## AgK3O2Rb2Te (space group No. 25), +3% biaxial strain in the (100) plane
r2SCAN+D4 results
wavenumber of the lowest-lying optical phonon at the Brillouin zone centre (negative if imaginary): 47.42 cm^-1
average high-frequency dielectric constant: 3.191
mean long-wavelength refractive index: 1.786

## Heusler AlCu2Ti, +2% biaxial strain in the (110) plane, other dimensions held
DFT (r2SCAN) results
wavenumber of the lowest-lying optical phonon at the Brillouin zone centre (negative if imaginary): 124.7 cm^-1

## beta-MnNi, +4.5% uniaxial strain along [111], other dimensions held
HISS results
wavenumber of the lowest-lying optical phonon at the Brillouin zone centre (negative if imaginary): 214.9 cm^-1

## Cu2Ga2SeTe3 (space group C2), -2.4% biaxial strain in the (001) plane
DFT (PBEsol) results
wavenumber of the lowest-lying optical phonon at the Brillouin zone centre (negative if imaginary): 54.07 cm^-1

## Ga3InP2Sb2 (space group No. 6), -1.5% uniaxial strain along [100]
DFT (r2SCAN) results
wavenumber of the lowest-lying optical phonon at the Brillouin zone centre (negative if imaginary): 21.07 cm^-1

## AgLaPbSeTe2 (space group No. 63)
DFT (r2SCAN) results
wavenumber of the lowest-lying optical phonon at the Brillouin zone centre (negative if imaginary): -31.63 cm^-1

## Hf2S (space group No. 194), +2.4% uniaxial strain along [11-20]
SevenNet-l3i5 (machine-learned potential) results
wavenumber of the lowest-lying optical phonon at the Brillouin zone centre (negative if imaginary): 46.60 cm^-1

## Ba3Se2Te (space group No. 164)
PET-OMAD-S (machine-learned potential) results
wavenumber of the lowest-lying optical phonon at the Brillouin zone centre (negative if imaginary): 57.11 cm^-1
average lattice thermal conductivity at 300 K: 3.747 W/(m·K)
in-plane (⊥ c) lattice thermal conductivity at 300 K: 3.669 W/(m·K)
c-axis phonon thermal conductivity κph at T = 300 K: 3.904 W/(m·K)
isotropic average of the lattice thermal conductivity tensor at 300 K in the absence of isotopic disorder: 3.793 W/(m·K)

## MgOSc2 (space group No. 160)
MACE-MPA-0 (machine-learned potential) results
wavenumber of the lowest-lying optical phonon at the Brillouin zone centre (negative if imaginary): 86.30 cm^-1

## Ta2NbIr (space group Fm-3m)
PET-MAD-S 1.6 (machine-learned potential) results
wavenumber of the lowest-lying optical phonon at the Brillouin zone centre (negative if imaginary): 117.3 cm^-1

## CdO3Si (space group No. 72)
DFT (PBEsol) results
wavenumber of the lowest-lying optical phonon at the Brillouin zone centre (negative if imaginary): -50.26 cm^-1
average high-frequency dielectric constant: 3.313
mean long-wavelength refractive index: 1.820
experiment: CdO3Si (orthorhombic): refractive index 1.739 (at 589 nm, single value listed)

## AgRuZn2 (space group No. 123), on the lattice of RuCuZn2
hybrid DFT (HSE06) results
wavenumber of the lowest-lying optical phonon at the Brillouin zone centre (negative if imaginary): 135.1 cm^-1

## Ni2PdTl (space group No. 123)
DFT (PBEsol) results
wavenumber of the lowest-lying optical phonon at the Brillouin zone centre (negative if imaginary): 98.52 cm^-1

## BF4H3O (space group No. 2), at 3 GPa
PET-OMAD-S+D3(BJ) (machine-learned potential) results
wavenumber of the lowest-lying optical phonon at the Brillouin zone centre (negative if imaginary): 85.77 cm^-1

## Br4F4Pb3Sn (space group No. 8), +1.6% uniaxial strain along [010], other dimensions held
r2SCAN+rVV10 results
wavenumber of the lowest-lying optical phonon at the Brillouin zone centre (negative if imaginary): 24.73 cm^-1

## As2STe2 (space group No. 166)
PET-OMat-S+D3(BJ) (machine-learned potential) results
wavenumber of the lowest-lying optical phonon at the Brillouin zone centre (negative if imaginary): 50.54 cm^-1

## Ge5Si3 (space group No. 8), -2% biaxial strain in the (010) plane
DFT (PBEsol) results
wavenumber of the lowest-lying optical phonon at the Brillouin zone centre (negative if imaginary): 62.12 cm^-1

## BeO (space group No. 216), -3% biaxial strain in the (001) plane
DFT (PBEsol) results
wavenumber of the lowest-lying optical phonon at the Brillouin zone centre (negative if imaginary): 751.4 cm^-1
average high-frequency dielectric constant: 3.131
average lattice thermal conductivity at 300 K: 485.8 W/(m·K)
in-plane (⊥ c) lattice thermal conductivity at 300 K: 491.5 W/(m·K)
c-axis phonon thermal conductivity κph at T = 300 K: 474.5 W/(m·K)
isotropic average of the lattice thermal conductivity tensor at 300 K in the absence of isotopic disorder: 497.5 W/(m·K)
experiment: unstrained BeO (P63mc): thermal conductivity 2.5 W/(cm K) (approximate), thermal conductivity 272 W/(m K) (ceramic, 300 K, 2% porosity); unstrained BeO (bromellite, P63mc): thermal conductivity 370 W/(m K) (in the basal plane); unstrained BeO (wurtzite, P63mc): electronic permittivity 2.95

## 8H-SiC (space group P63mc), at 2 GPa
DFT (r2SCAN) results
wavenumber of the lowest-lying optical phonon at the Brillouin zone centre (negative if imaginary): 115.1 cm^-1
average high-frequency dielectric constant: 6.571
mean long-wavelength refractive index: 2.563
extraordinary minus ordinary refractive index: 0.031
experiment: SiC (3C, F-43m) at ambient pressure: electronic permittivity 6.52 (index squared extrapolated to zero photon energy, refractive index extrapolation); SiC (8-layer polytype, P63mc): size of the birefringence 0.0377 (doped, at 584 nm, interference fringes in a prism); SiC (phase not stated) at ambient pressure: refractive index 2.55

## Sr3GeO (space group Imma)
DFT (PBEsol) results
wavenumber of the lowest-lying optical phonon at the Brillouin zone centre (negative if imaginary): 12.92 cm^-1

## InAl5As3P3 (space group P3m1)
DFT (r2SCAN) results
wavenumber of the lowest-lying optical phonon at the Brillouin zone centre (negative if imaginary): 40.69 cm^-1

## S2Se4Sn2Ti (space group No. 164), +3% biaxial strain in the (0001) plane
MACE-MPA-0+D3(BJ) (machine-learned potential) results
wavenumber of the lowest-lying optical phonon at the Brillouin zone centre (negative if imaginary): 15.85 cm^-1

## Bi2Se2SnTe2 (space group No. 160)
rVV10 results
wavenumber of the lowest-lying optical phonon at the Brillouin zone centre (negative if imaginary): 29.41 cm^-1

## KYS2 (space group R-3m), +1% biaxial strain in the (11-20) plane
DFT (r2SCAN) results
wavenumber of the lowest-lying optical phonon at the Brillouin zone centre (negative if imaginary): 100.8 cm^-1
average high-frequency dielectric constant: 4.389
mean long-wavelength refractive index: 2.095

## Ta3Cr (space group P4/mmm), +2% biaxial strain in the (100) plane, other dimensions held
DFT (r2SCAN) results
wavenumber of the lowest-lying optical phonon at the Brillouin zone centre (negative if imaginary): 83.92 cm^-1

## Rh2O3(II)-type In2O3
DFT (r2SCAN) results
wavenumber of the lowest-lying optical phonon at the Brillouin zone centre (negative if imaginary): 95.95 cm^-1

## CdMg2S2Se (space group No. 36)
DFT (PBEsol) results
wavenumber of the lowest-lying optical phonon at the Brillouin zone centre (negative if imaginary): 49.53 cm^-1
average high-frequency dielectric constant: 4.979
average lattice thermal conductivity at 300 K: 5.862 W/(m·K)
isotropic average of the lattice thermal conductivity tensor at 300 K in the absence of isotopic disorder: 5.995 W/(m·K)
mean long-wavelength refractive index: 2.231

## AgCaGaPd (space group No. 160)
DFT (PBEsol) results
wavenumber of the lowest-lying optical phonon at the Brillouin zone centre (negative if imaginary): 75.73 cm^-1
phonon contribution to the basal-plane electrical resistivity at 300 K: 12.46 μΩ cm
phonon resistivity ρph parallel to c at T = 300 K: 39.93 μΩ cm
EPC constant λ: 0.585
electron mean free path λ (300 K): 6.395 nm

## CuO3Sr2 (space group No. 71), +2.4% biaxial strain in the (001) plane, other dimensions held
hybrid DFT (HSE06) results
wavenumber of the lowest-lying optical phonon at the Brillouin zone centre (negative if imaginary): 107.9 cm^-1

## Ga4HfSc3Ta4 (space group No. 107), -3% uniaxial strain along [100]
DFT (PBEsol) results
wavenumber of the lowest-lying optical phonon at the Brillouin zone centre (negative if imaginary): 41.01 cm^-1

## Cu2GeSTe3Zn (space group No. 8)
PET-OMAD-S (machine-learned potential) results
wavenumber of the lowest-lying optical phonon at the Brillouin zone centre (negative if imaginary): 54.59 cm^-1

## L12 TiIr3 (space group Pm-3m), -2% biaxial strain in the (111) plane
MACE-MPA-0 (machine-learned potential) results
wavenumber of the lowest-lying optical phonon at the Brillouin zone centre (negative if imaginary): 126.3 cm^-1